vacancy-ordered double perovskite Cs2SnCl6: theory against experiment

### Lattice constant a
| source | value | notes |
|---|---|---|
| PBE | 10.73 Å | calculated |
| r²SCAN | 10.46 Å | calculated |
| PBEsol | 10.35 Å | calculated |
| measured | 10.372 Å | cubic vacancy-ordered perovskite, powder XRD |
| measured | 10.355 Å | powder, diffraction |
| measured | 10.37 Å | K2PtCl6 type (J1_1) |

### Volume
| source | value | notes |
|---|---|---|
| vdW-DF-cx | 31.03 Å³/atom | calculated |
| SCAN | 30.99 Å³/atom | calculated |
| PW91 | 34.06 Å³/atom | calculated |
| LDA | 27.98 Å³/atom | calculated |
| WC | 31.16 Å³/atom | calculated |
| AM05 | 33.84 Å³/atom | calculated |
| rVV10 | 30.36 Å³/atom | calculated |
| PBE+D3 | 33.54 Å³/atom | calculated |
| r²SCAN | 31.83 Å³/atom | calculated |
| PET-OMAD-S (machine-learned potential) | 30.77 Å³/atom | calculated |
| PBE | 34.51 Å³/atom | calculated |
| TPSS | 35.31 Å³/atom | calculated |
| LAK | 30.99 Å³/atom | calculated |
| PBEsol | 30.76 Å³/atom | calculated |
| measured | 30.78 Å³/atom | diffraction |
| measured | 30.77 Å³/atom | diffraction |

### Band gap
| source | value | notes |
|---|---|---|
| TASK | 3.83 eV | calculated |
| r2SCAN+D3(BJ) | 3.13 eV | calculated |
| r2SCAN+rVV10 | 3.06 eV | calculated |
| PBE0@PBE | 4.75 eV | calculated |
| GW (G₀W₀@PBE) | 5.16 eV | calculated |
| PBE | 2.67 eV | calculated |
| HSE03 | 3.71 eV | calculated |
| PBE+D3(BJ) | 2.59 eV | calculated |
| LAK | 3.32 eV | calculated |
| optB86b-vdW | 2.40 eV | calculated |
| mBJ | 3.95 eV | calculated |
| PBEsol | 2.61 eV | calculated |
| LDA | 2.38 eV | calculated |
| r2SCAN0 | 4.97 eV | calculated |
| measured | 3.9 eV | vacancy-ordered double perovskite |
| measured | 4.4 eV | optical gap, cubic vacancy-ordered perovskite, powder, optical absorption |

### Highest zone-center phonon (calculated without LO-TO splitting)
| source | value | notes |
|---|---|---|
| PBEsol | 292.5 cm⁻¹ | calculated |
| rVV10 | 276.6 cm⁻¹ | calculated |
| PET-OMAD-S+D3(BJ) (machine-learned potential) | 300 cm⁻¹ | calculated |
| LDA | 299.9 cm⁻¹ | calculated |
| PET-MAD-S 1.6 (machine-learned potential) | 292.8 cm⁻¹ | calculated |
| r2SCAN+rVV10 | 302 cm⁻¹ | calculated |
| r²SCAN | 298.5 cm⁻¹ | calculated |
| PET-OMat-S (machine-learned potential) | 279.5 cm⁻¹ | calculated |
| r2SCAN+SOC | 298.5 cm⁻¹ | calculated |
| PET-OMAD-S (machine-learned potential) | 293.4 cm⁻¹ | calculated |
| PBE | 279.6 cm⁻¹ | calculated |
| measured | 308 cm⁻¹ | vacancy-ordered double perovskite, powder, Raman spectroscopy |